{"formula": "MgZn5Te6", "sg": "Cm", "xc": "rSCAN", "computed band gap [eV]": 1.66}
{"formula": "MgGeO2", "sg": "P4mm", "xc": "PBE0@PBE", "computed band gap [eV]": 3.00}
{"formula": "VSn2Se6", "sg": "P-3m1", "case": "+2.25% shear strain between [1-100] and [0001]", "xc": "PBE+D3(BJ)", "computed band gap [eV]": 0.00}
{"formula": "tetragonal Au2ZnSiS4", "sg": "I-42m", "xc": "WC", "computed band gap [eV]": 0.46}
{"formula": "tetragonal RuRhAl2", "sg": "P4/mmm", "case": "external pressure of 12 GPa", "xc": "PBE", "computed band gap [eV]": 0.00}
{"formula": "tetragonal ordered Mg0.8Cd0.2S", "sg": "I-4m2", "xc": "rSCAN", "computed band gap [eV]": 3.16}
{"formula": "hexagonal AgSnN", "sg": "P63mc", "case": "in the unit cell of NaSnN", "xc": "LDA", "computed band gap [eV]": 0.00}
{"formula": "trigonal BiInGa2O6", "sg": "P-3m1", "xc": "HSE06", "computed band gap [eV]": 2.07}
{"formula": "tetragonal Na3Cu2F5", "sg": "I4/mmm", "xc": "PBEsol", "computed band gap [eV]": 0.22}
{"formula": "trigonal Ge2As2Te5", "sg": "P-3m1", "case": "ε_biax = +4.5% in the (0001) plane, all other strains zero", "xc": "HSE06@PBE", "computed band gap [eV]": 0.53}
{"formula": "rhombohedral SnZnSe2", "sg": "R3m", "xc": "HSE06@PBE", "computed band gap [eV]": 0.89}
{"formula": "B3 beryllium telluride", "xc": "HSE06", "computed band gap [eV]": 2.72, "measured": "band gap = 2.7 eV (zincblende)"}